compound & symmetry & system & experiment & method & remark & result \\
\hline
ScInN2 & Cm & -2.25% uniaxial strain along [010], other dimensions held & - & GGA-PBE & - & mean distance to the nearest neighbour 2.259 Å; shortest distance from In to its first shell of neighbours 2.305 Å; longest distance from In to its first shell of neighbours 2.355 Å \\
ordered ZnSe$_{0.5}$Te$_{0.5}$ & P3m1 & under an applied pressure of 6 GPa & ZnSe0.5Te0.5 (alloy, F-43m) at ambient pressure: band gap = 2.12 eV & GLLB-SC & - & calculated band gap 1.32 eV \\
MgGeAs$_2$ & Pna2$_1$ & - & - & MS2 & - & hole mass (harmonic mean over directions) 0.246 m_e \\
CaPd$_5$ & P6/mmm & under biaxial strain of +1.6% in the (0001) plane, other dimensions fixed & - & SevenNet-0 (machine-learned potential) & - & lowest optical phonon at the zone centre (negative if imaginary) -43.45 cm⁻¹ \\
M'-type YTaO$_4$ & - & starting from a monoclinic Pc cell & formation enthalpy = -2067 kJ/mol (M' monoclinic, powder, 298 K, oxide melt solution calorimetry with literature oxide enthalpies) & WC & doubtful: it includes the strain energy of another functional's geometry & formation energy -3.34 eV per atom \\
ordered W$_{0.5}$Mo$_{0.5}$Te$_2$ & P-6m2 & (0001) plane strained biaxially by +0.5% & - & rev-vdW-DF2 & without LO-TO splitting & highest zone-center phonon 282 cm⁻¹ \\
KScZr$_2$O$_6$ & I-42m & - & - & GGA-PBEsol & - & hole mass (harmonic mean over directions) 1.239 m_e \\
ordered Hf$_{0.5}$Ti$_{0.5}$N & P-6m2 & +2% uniaxial strain parallel to [1-100] & - & GGA-PBEsol & - & volume 10.5 Å³ per atom \\
TiSiO4 & P2 & +3% biaxial strain in the (010) plane, other dimensions held & - & GGA-PBE & - & mean distance to the nearest neighbour 1.699 Å; shortest distance from Si to its first shell of neighbours 1.645 Å; longest distance from Si to its first shell of neighbours 1.651 Å \\
TiTaNbN$_3$ & Imm2 & - & - & SevenNet-0 (machine-learned potential) & - & formation energy -1.24 eV per atom \\
ScNi$_6$O$_8$ & P-1 & - & - & PBE+U & - & formation energy -1.36 eV per atom \\
hcp Mg & P6$_3$/mmc & under an applied pressure of 8 GPa & Mg (P63/mmc) at ambient pressure: melting point = 923 K (CRC Handbook value) & r2SCAN meta-GGA & - & density of states within about 0.2 eV of the Fermi level 0.343 states/eV per atom; melting point 1520 K \\